Computed values

r²SCAN+D3(BJ) run on Hf3S5Te (P31m, No. 157) finished: formation energy = -1.7 eV per atom
LDA run on C9H14F6N2O4 (P2_1, No. 4) (remark: doubtful: it includes the strain energy of another functional's geometry) finished: formation energy = -0.9 eV per atom
HSE06 run on Be8Ta3Ti (Fmmm, No. 69) finished: formation energy = -0.2 eV per atom
revTPSS run on HfMgTi2Bi2 (I4mm) (remark: doubtful: it includes the strain energy of another functional's geometry) finished: formation energy = -0.2 eV per atom
OFR2 run on Cr3NiN (P-4m2, No. 115) finished: formation energy = -0.1 eV per atom
r²SCAN+rVV10 run on Pd3Pt3Al8 (P2/m, No. 10) (remark: doubtful: it includes the strain energy of another functional's geometry) finished: formation energy = -0.7 eV per atom
PBEsol run on YSc2As3 (I4/mmm, No. 139) finished: formation energy = -1.4 eV per atom
PBEsol run on Mg3GaSn4 (Pmmm, No. 47) finished: formation energy = -0.1 eV per atom
PBEsol run on SnGeSe (P4/nmm, No. 129) finished: formation energy = -0.1 eV per atom
PBEsol+D3(BJ) run on BaAu4Bi4 (I4/m) (remark: doubtful: it includes the strain energy of another functional's geometry) finished: formation energy = -0.2 eV per atom
BLYP run on Ba2CaTaO6 (C2/m, No. 12) (remark: doubtful: it includes the strain energy of another functional's geometry) finished: formation energy = -3.1 eV per atom
r2SCAN run on D022 NbAl3 (I4/mmm) finished: formation energy = -0.5 eV per atom
PBEsol run on Mg2Ge3 (Pnnm, No. 58) finished: formation energy = 0.0 eV per atom
r²SCAN+SOC run on K2Ag (P6/mmm, No. 191) finished: formation energy = 0.2 eV per atom
r²SCAN+D3(BJ) run on Hf2VS6 (R-3, No. 148) (remark: doubtful: it includes the strain energy of another functional's geometry) finished: formation energy = -1.6 eV per atom
LAK run on NbPtS4 (P2/m, No. 10) (remark: doubtful: it includes the strain energy of another functional's geometry) finished: formation energy = -0.7 eV per atom
HSE06 run on ZnInGaSe3Te (P1, No. 1), ordered, space group P1, 50% unlike pairs finished: formation energy = -0.7 eV per atom
LDA run on KRbSn2O3 (R-3m) (remark: doubtful: it includes the strain energy of another functional's geometry) finished: formation energy = -1.6 eV per atom
HSE06 run on NbTiN (P4/nmm, No. 129) finished: formation energy = -0.9 eV per atom
PET-OMat-S (machine-learned potential) run on GeBi2S2Te2 (Pmm2) finished: formation energy = -0.1 eV per atom
r²SCAN+D3(BJ) run on ordered InGaSe1.5Te1.5 (P2/m, No. 10) finished: formation energy = -0.4 eV per atom
LDA run on uranium diantimonide (Pnma, No. 62) (remark: doubtful: it includes the strain energy of another functional's geometry) finished: formation energy = -0.1 eV per atom [expt.: USb2 (P4/nmm): formation enthalpy -175.7 kJ/mol, or -0.6071 eV/atom (298.15 K, National Bureau of Standards evaluation of thermochemical data)]
PBEsol run on Zr2MoAg (P4/mmm, No. 123) finished: formation energy = -0.1 eV per atom
HSE06 run on PtAg3 (I4/mmm, No. 139) finished: formation energy = 0.0 eV per atom